DFT results

tetragonal BaMgAsH (P4/nmm, #129) | TASK | calculated energy gap: 2.34 eV
Cs2CaCl2I2 (I4/mmm) | r2SCAN+D3(BJ) | volume per atom: 40.2 Å3/atom
cubic CdRuPdIn (F-43m, #216) | PBEsol | near-Fermi-level density of states (DOS, window half-width ≈ 0.2 eV): 0.446 states/eV per atom | ⟨v_F⟩: 4.967 10⁵ m/s | modulus of rigidity (Hill average): 63.07 GPa | VRH Young's modulus: 167.3 GPa | c11: 206.6 GPa | c12: 137.6 GPa
GaAl3N4 (R-3m) | PBEsol | volume per atom: 8.6 Å3/atom
trigonal SrMg7O8 (P3m1, #156) | BEEF-vdW | c33: 140.3 GPa | c44: 46.28 GPa | Poisson's ratio (Voigt–Reuss–Hill average): 0.322 | polycrystalline P-wave velocity: 7.179 km s⁻¹ | transverse elastic wave velocity in the polycrystal: 3.680 km s⁻¹ | Θ_D (elastic): 517.1 K
trigonal SiC (P3m1, #156), +3% uniaxial strain along [11-20] | r²SCAN | lowest optical phonon frequency at Γ (imaginary shown as negative): 169.3 1/cm
rhombohedral CaMnF6 (R-3m, #166) | PBEsol (remark: without LO-TO splitting) | highest-frequency Γ mode without LO–TO splitting: 631 1/cm
orthorhombic ordered Hg0.8Zn0.2Se0.4Te0.6 (Imm2, #44) | Stillinger-Weber (force field) (remark: without LO-TO splitting) | highest-frequency Γ mode without LO–TO splitting: 288 1/cm
PdPtB2 (I-4m2), at 4.5 GPa | HSE06 | near-Fermi-level density of states (DOS, window half-width ≈ 0.2 eV): 0.114 states/eV per atom
tetragonal In3BiTe4 (I4/mmm, #139) | HSE06 | calculated energy gap: 0.00 eV
monoclinic PbCd3TeSSe2 (Cm, #8) | MACE-MPA-0 (machine-learned potential) | bulk modulus B_0: 26 GPa
TiSnPtS6 (R3), -2.4% biaxial strain in the (0001) plane | LDA | volume per atom: 19.3 Å3/atom
tetragonal LuSc2InN (P4/mmm, #123) | AM05 | near-Fermi-level density of states (DOS, window half-width ≈ 0.2 eV): 0.440 states/eV per atom
rhombohedral AuAlF6 (R-3, #148) | PBEsol+SOC (remark: doubtful: a missing or small moment may come from starting with too little spin, or none) | near-Fermi-level density of states (DOS, window half-width ≈ 0.2 eV): 1.283 states/eV per atom
orthorhombic ordered Cs0.5Na0.5MgSb0.5As0.5 (Imm2, #44) | optPBE-vdW | formation enthalpy: -0.62 eV/atom
rhombohedral ordered In0.5Al0.5P0.5Sb0.5 (R3m, #160) | PBEsol | lowest optical phonon frequency at Γ (imaginary shown as negative): 32.59 1/cm
orthorhombic CrSe2 (Cmcm, #63) | r2SCAN+rVV10 | calculated energy gap: 0.00 eV [experimental value: CrSe2 (1H (trigonal prismatic) monolayer, P63/mmc): band gap = 0.75 eV (monolayer, film, nanostructure, scanning tunneling spectroscopy)]
hexagonal NaKTe (P-62m, #189) | MACE-MPA-0 (machine-learned potential) (remark: without LO-TO splitting) | highest-frequency Γ mode without LO–TO splitting: 170 1/cm
Ni2CuIn (P4/mmm) | PET-OMat-S (machine-learned potential) | volume per atom: 13.3 Å3/atom
gamma-TaNO, -4.5% uniaxial strain along [001] | HSE06 | calculated energy gap: 3.44 eV [experimental value: unstrained TaNO (C2/m): optical gap = 2.15 eV (roughly, at an unstated temperature)]
rhombohedral Sr2AuAs (R3m, #160) | B1WC | calculated energy gap: 0.92 eV
cubic BeZn3S4 (P-43m, #215) | PBEsol | electron effective mass m*: 0.23 m0
trigonal ordered AlP0.5As0.5 (P3m1, #156), +2.4% biaxial strain in the (0001) plane | r²SCAN | strain energy: 14.25 meV per atom | mean in-plane stress (negative in compression): 4.245 GPa
trigonal NaInW2O8 (P-3m1, #164) | PET-OMat-S (machine-learned potential) (remark: without LO-TO splitting) | highest-frequency Γ mode without LO–TO splitting: 951 1/cm
tetragonal LiCuHgSiS4 (I-4, #82) | HISS | calculated energy gap: 2.79 eV
InTlAl3Sb5 (Imm2) | HSE06 | calculated energy gap: 0.86 eV
Ba2GaNbO6 (Fm-3m) | r2SCAN+D3(BJ)-ATM (remark: without LO-TO splitting) | highest-frequency Γ mode without LO–TO splitting: 776 1/cm
TiRhCuSn (F-43m) | LDA | formation enthalpy: -0.48 eV/atom
ScSeCl (Pmmn) | AK13 (remark: doubtful) | hole conductivity effective mass (directional harmonic mean): 0.760 m0
monoclinic La2Ag2O5 (C2/m, #12), at 2 GPa | r²SCAN | unit-cell edge length a: 13.00 Å | lattice parameter b: 4.231 Å | c lattice constant: 5.199 Å | volumetric mass density: 7.100 g cm⁻³ | ⟨d_NN⟩: 2.151 Å | min. Ag–1NN distance: 2.071 Å
tetragonal YCoIrGe2 (I-4m2, #119) | PET-OMat-S (machine-learned potential) | c44: 69.11 GPa | Poisson's ratio (Voigt–Reuss–Hill average): 0.284 | polycrystalline P-wave velocity: 4.872 km s⁻¹ | transverse elastic wave velocity in the polycrystal: 2.677 km s⁻¹ | Θ_D (elastic): 345.7 K
MoTa2W3 (P2/m) | EAM (force field) | lowest optical phonon frequency at Γ (imaginary shown as negative): 86.10 1/cm